## HgCd2Se3 in #36
Stillinger-Weber (force field) results
volume per atom: 28 Å^3/atom

## HfGeSe in #129
HSE06 results
volume per atom: 19 Å^3/atom
experiment: volume = 18.61 Å³/atom (diffraction)

## ceria (CeO2) in #225, (001)-plane biaxial strain: -2.4%
optB86b-vdW+U results
volume per atom: 13 Å^3/atom
experiment: unstrained CeO2 (Fm-3m): volume = 13.19 Å³/atom (295 K, diffraction)

## ZnAgAl in #187
AM05 results
volume per atom: 16 Å^3/atom

## Pd4MoW in #123
PET-OMAD-S (machine-learned potential) results
volume per atom: 15 Å^3/atom

## ZnY3 in #123
LDA results
volume per atom: 25 Å^3/atom

## IrAuS2 in #166
PET-OMat-S (machine-learned potential) results
volume per atom: 20 Å^3/atom

## Pt5V in #65
r2SCAN results
volume per atom: 15 Å^3/atom

## ZnNb6Ta in #200
PBEsol results
volume per atom: 17 Å^3/atom

## In3AlLa2Te6 in #8
PET-OMat-S (machine-learned potential) results
volume per atom: 36 Å^3/atom

## AlSc2YN4 in #166
PET-OMat-S (machine-learned potential) results
volume per atom: 12 Å^3/atom

## ZrHfCSi in #31
PBEsol results
volume per atom: 16 Å^3/atom

## Al3PSb2 in #44
PBEsol results
volume per atom: 26 Å^3/atom

## beta-NaFeO2-type MgSiN2
PET-OMAD-S (machine-learned potential) results
volume per atom: 11 Å^3/atom

## TiNbGe in #189
MACE-MPA-0 (machine-learned potential) results
volume per atom: 16 Å^3/atom

## MgZn3Se2Te2 in P3m1, at 8 GPa
r²SCANh+SOC results
volume per atom: 24 Å^3/atom

## Sn2MgFe3 in #191
r2SCAN results
remark: doubtful
volume per atom: 18 Å^3/atom

## GaNi2Pd in #123, (110)-plane biaxial strain: +1.6%
r2SCAN results
volume per atom: 13 Å^3/atom

## Ga3SrBa2 in #2
SOGGA11 results
volume per atom: 44 Å^3/atom

## Hf3CdN4 in #221
AM05 results
volume per atom: 12 Å^3/atom

## B4AsP3 in #8
r2SCAN results
volume per atom: 12 Å^3/atom

## stannite Cu2CdSnS4 in I-42m, at 6 GPa
HSE06 results
volume per atom: 20 Å^3/atom

## WTaGeSi3 in #99
r2SCAN results
volume per atom: 14 Å^3/atom

## Cu3Au-type Pt3Mn
PBEsol results
volume per atom: 15 Å^3/atom
experiment: volume = 14.80 Å³/atom (diffraction)